Calculated properties

Crystal  Symmetry  Case  Functional  Computed band gap [eV]  experimental value
Sb2Se2S  R-3m, No. 166  -  r2SCAN  0.35  Sb2Se2S (alloy, Pnma): band gap 1.25 eV (nanostructure, optical absorption)
La2AsH3  P-3m1, No. 164  -  r2SCAN  1.31  -
InBO2  R-3m, No. 166  -  HSE06  1.25  -
Tl3Se4  Fd-3m, No. 227  -  r2SCAN  0.00  -
TiSiTe  P4/nmm, No. 129  -  r2SCAN  0.00  -
Sr2(CO3)(SeO3)  Pm, No. 6  -  HSE06  5.83  -
ScSn2TaO6  R3m, No. 160  -  HSE06  3.65  -
Sr2HfZrO6  P21/c, No. 14  -  GW (G0W0 from r2SCAN)  6.21  -
KCaIrH6  F-43m  -  HSE06  4.56  -
Ca3Be3W2O12  Ia-3d  -  HSE06  4.60  -
BeGa2O4  P-3m1  -  HSE06  5.04  -
KLiZn2Bi2  P-3m1, No. 164  -  HSE06  0.00  -
AgNO3·H2O  P1, No. 1  -  HSE06  3.40  -
TiSnF6  R-3, No. 148  -  HSE06  3.80  -
CsAlTe2  I4/mcm, No. 140  -  HSE06  2.67  -
AgSbS2  C2/c  -  r2SCAN  0.71  AgSbS2 (miargyrite, monoclinic, Cc): band gap 1.72 eV (powder, diffuse reflectance spectroscopy)
LiReIr4Zn2  P-6m2, No. 187  spin-unpolarized  r2SCAN  0.00  -
Na3CrO3F3  P1, No. 1  -  HSE06  3.94  -
LiBeP  P4/nmm, No. 129  -  HSE06  1.77  -
CuAu-ordered CuInS2  P-4m2, No. 115  -  r2SCAN  0.29  CuInS2 (chalcopyrite, I-42d): band gap 1.53 eV
YHfTaO6  C2/c, No. 15  -  an optimally tuned hybrid with spin-orbit coupling  5.48  -
MgZnCl4  I-4  start: r²SCAN  GW (G0W0 from r2SCAN)  7.70  -
LuBeAlC2  P3m1, No. 156  start: HSE06  GW (G0W0 from HSE06)  1.34  -
SnGeO4  I-4  -  HSE06  4.70  -